DFT (PBEsol) gives the (11-20) CuCo surface (No. 166) (4.9 Å slab) a work function of 4.52 eV. RPBE predicts that the (11-20) NiPd surface (No. 187) (8.1 Å slab) has a density of states within about 0.2 eV of the Fermi level of 1.585 states/eV per atom, a spin polarisation near the Fermi level of -73.79 % and a largest spin moment on one atom of 0.935 μB. PET-MAD-S 1.6 (machine-learned potential) gives Cu3KS2 (No. 12) a volume of 17.8 Å³ per atom. Experiment gives it a volume of 18.23 Å³/atom (diffraction). SevenNet-0 (machine-learned potential) predicts that CuPt-type AgPt has a formation energy of -0.03 eV per atom.